Simulation summary

Mg₄Rh₂SnSi (P6̄m2) by DFT (r2SCAN) => volume 18.0 Å³/atom
MnPaNSe₂ (P4/nmm) by DFT (r2SCAN) => volume 19.4 Å³/atom
Y₂Pd₅Cu (Pbam) by DFT (r2SCAN) => volume 16.8 Å³/atom
Ra₂AcIrO₆ (C2/m) by DFT (r2SCAN) => volume 16.9 Å³/atom
Ti₂NbMo (F4̄3m) by DFT (r2SCAN) => volume 16.9 Å³/atom
V12RhSi3 (Pmmm) by DFT (r2SCAN) => volume 12.9 Å³/atom
Ca3Mn2Ge3O12 (I41/a) by r²SCAN+U => volume 11.7 Å³/atom; vs measured: volume = 11.68 Å³/atom (diffraction)
La4IrS3 (I4/mmm) by r²SCAN+rVV10 => volume 26.0 Å³/atom
Fr₂MgTe₂ (Ibam) by r²SCAN+rVV10 => volume 45.9 Å³/atom
Tl2UO2(PO4)2 (P-1) by DFT (r2SCAN) => volume 14.8 Å³/atom
CaPtAl₂Si (I4mm) by DFT (r2SCAN) => volume 18.5 Å³/atom
FrAmNb₂O₇ (Pmc2₁) by DFT (r2SCAN) => volume 15.5 Å³/atom